Computed values

* ordered Mg0.2Hg0.8Te [Cm], Ga incorporated on the Hg sublattice (GaHg) (site 3 of 4), 1/12 substitution: PET-OMat-S (machine-learned potential) ΔE_sub -0.2 eV
* InGa5PAs5 [P1]: SevenNet-0 (machine-learned potential) aggregate compressional wave velocity VP 4.299 km/s, speed of sound (shear waves, polycrystal) 2.261 km/s, Debye characteristic temperature from elastic data 260.6 K
* magnesium germanium nitride [I-42d], (110) surface plane, 10.0 Å thick layer: revTPSS calculated smallest direct gap 2.090 eV; vs experiment: MgGeN2 (Pna21): band gap = 4.28 eV (film, optical transmittance)
* B5As3Sb2 [C2], (100) surface, 3.9 Å film: HSE06 (remark: doubtful) work function 4.7 eV
* Mg6InGa5 [C2/m]: PET-MAD-S 1.6 (machine-learned potential) (remark: without LO-TO splitting) highest optical phonon frequency at Γ 254 cm-1
* SiBiTe3 [R-3]: HSE06+D3 calculated electronic band gap 1.3 eV; vs experiment: band gap = 0.25 eV (infrared absorption edge)
* RbMgH2F [P4/mmm], neutral interstitial Mg (Mg_i), 40-site supercell: r2SCAN maximum atomic displacement in the host lattice 1.191 Å
* Mg-Y-Al compound MgY2Al [P4/mmm], neutral Y on the Al site (YAl), 32-atom supercell, elemental reference states: PET-MAD-S 1.6 (machine-learned potential) defect formation enthalpy ΔHf 1.7 eV
* TaSnS4 (tantalum tin sulfide) [P21/m], vanadium incorporated on the Ta sublattice, 1/4 substitution: rVV10 density of states within about 0.4 eV of the Fermi energy 0.286 states/eV per atom, spin polarisation near the Fermi level 6.53 %, net spin magnetic moment per cell 1.523 Bohr magnetons, highest spin magnetic moment among all atomic sites 1.479 Bohr magnetons
* Sc5SeS5 [C2/m]: PET-OMAD-S (machine-learned potential) B0 81 GPa
* wolframite-type GaTaO4 [P2/c], H substituting for O (next to 2 Ga and 1 Ta), 1 in 16: MACE-MPA-0 (machine-learned potential) ΔE_sub 4.2 eV
* NaBC [P-6m2]: GAM atomic volume 10 Å³/atom
* ordered MgTe0.5S2.5 [C2/c]: r2SCAN atomic volume 22 Å³/atom
* K2YSbTe4 [P2/m], neutral Sb on the Y site (SbY), 32-site supercell: HSE06 calculated max. energy gap near EF 1.711 eV, calculated energy separation between the highest filled and lowest empty states 1.711 eV
* Y-Au-Ga compound Y3Au2Ga [P4/mmm], (110) surface plane, 5.0 Å thick layer: SG4 work function 3.2 eV
* Cd4FeOTe2Se2 [C2]: PBEsol formation energy per atom -0.4 eV/atom
* CaZnGa3 [I-4m2], (100) surface, 6.2 Å film: r2SCAN+D4 (remark: doubtful) density of states within about 0.2 eV of the Fermi energy 0.511 states/eV per atom
* Ta-W-Mo compound Ta2W4Mo [Cm]: EAM (force field) (remark: without LO-TO splitting) highest optical phonon frequency at Γ 231 cm-1
* Rh-Pd-Ni compound RhPd4Ni4 [I4/mmm]: WC magnetic moment 0.6 μ_B/atom
* Ni-Ag-Zn compound NiAgZn4 [C2/m], (100) surface plane, 8.6 Å thick layer: HSE06 calculated electronic band gap 0.0 eV
* Mg-Pt-Sn compound MgPtSn [F-43m], neutral Pt on the Sn site (PtSn), 24-atom supercell, elemental reference states: r2SCAN (remark: doubtful) defect formation enthalpy ΔHf 1.2 eV
* Rb2MgCl2I2 [I4/mmm]: mBEEF harmonic mean of the directional hole effective masses 1.327 mₑ
* rhombohedral antimony telluride, Nb incorporated on the Sb sublattice (NbSb), 1/14 substitution: r2SCAN0 net spin magnetic moment per cell 2 Bohr magnetons, highest spin magnetic moment among all atomic sites 1.545 Bohr magnetons
* Hf3Ti2TaN6 [C2/m], (010) surface, 14.0 Å film: HSE06 work function 3.0 eV
* hexagonal hafnium diboride, Cu incorporated on the Hf sublattice (CuHf), 1/8 substitution: r2SCAN density of states within about 0.4 eV of the Fermi energy 0.141 states/eV per atom
* Ru-Ir-Co compound Ru4IrCo5 [P3m1], Cu incorporated on the Co sublattice (CuCo) (site 1 of 5), 20% Cu substitution: HSE06 (remark: doubtful: the cell isn't fully relaxed) density of states within about 0.4 eV of the Fermi energy 0.462 states/eV per atom, spin polarisation near the Fermi level 0.68 %, net spin magnetic moment per cell 7.997 Bohr magnetons, highest spin magnetic moment among all atomic sites 2.258 Bohr magnetons
* Zr-In-Sn compound Zr5In2Sn [I4/mcm], Ge incorporated on the In sublattice (GeIn), 1/8 substitution: LDA density of states within about 0.4 eV of the Fermi energy 1.111 states/eV per atom
* KSe [P-62m], Rb substituting for K (site 1 of 2), 1 in 18: WC calculated max. energy gap near EF 0.667 eV, calculated energy separation between the highest filled and lowest empty states 0.667 eV
* LaZrGe (lanthanum zirconium germanide) [I4/mmm], Ga incorporated on the Ge sublattice (GaGe), 1/10 substitution: r2SCAN ΔE_sub 0.9 eV
* Co2AsTe2, Al incorporated on the As sublattice (AlAs) in a sheet, 1/7 substitution: r2SCAN+SOC density of states within about 0.4 eV of the Fermi energy 0.513 states/eV per atom
* La2Fe2O3S2 [I4/mmm], (100) surface plane, 5.9 Å thick layer: PBEsol density of states within about 0.2 eV of the Fermi energy 0.457 states/eV per atom, spin polarisation near the Fermi level -77.05 %, highest spin magnetic moment among all atomic sites 3.136 Bohr magnetons
* ScNiC2 (scandium nickel carbide) [P4/nmm], (100) surface plane, 5.0 Å thick layer: PBEsol work function 3.8 eV